Simulation summary

compound  space group  theory  cell volume per atom [Å^3/atom]  lab value
SnTaNbO6  Cm, No. 8  hybrid DFT (HSE06)  15  -
Lu2CCl2  C2/m, No. 12  SCAN+rVV10  20  -
SnGeTe  P2_1/m, No. 11  r²SCAN+rVV10  31  -
PdCo2Ta4Se12  C2/m  r²SCAN+D3(BJ)  21  -
Hf6Ti6AlIn3  Fmm2, No. 42  DFT (r2SCAN)  20  -
MgCdPbHgSe4  I-4, No. 82  DFT-LDA  30  -
HfTiSnSe2S4  Cm  HSE06+D3  23  -
In3GaAs4  Amm2  hybrid DFT (HSE06)  29  -
Ag2ZnGeSe4  C2, No. 5  DFT (PBEsol)  24  -
Zr3Mn2Zn  P4/mmm, No. 123  DFT (PBEsol)  16  -
Cd4S2TeSe  I-4, No. 82  hybrid DFT (HSE06)  29  -
TiW6  R-3, No. 148  DFT (r2SCAN)  16  -
YbNi4P2  P4_2/mnm, No. 136  DFT (r2SCAN)  13  volume = 12.75 Å³/atom (diffraction)
Ta2W3Mo4  P-3m1  DFT (PBEsol)  16  -
Au4Sn  I4/m  HISS  18  -
CaMg3Cu3  P6_3/m, No. 176  DFT (r2SCAN)  19  -
HfPdIn  P-62m, No. 189  PET-OMAD-S (machine-learned potential)  19  -
PrNiGe2  Cmcm  DFT (PBEsol)  18  -
Zr3PtRhPdAlIn2  Pm, No. 6  MS-B86bl  19  -
NaLiBe2P2  P-3m1, No. 164  DFT (PBEsol)  15  -
Ca2Pd3Pt3Al4  Cmmm, No. 65  hybrid DFT (HSE06)  18  -
Pd4Ni4SnGe3  Fmm2, No. 42  DFT (PBEsol)  14  -
Ta2VRh3Ni6  C2/m, No. 12  DFT (r2SCAN)  13  -
Li5Cu  Amm2, No. 38  PET-MAD-S 1.6 (machine-learned potential)  17  -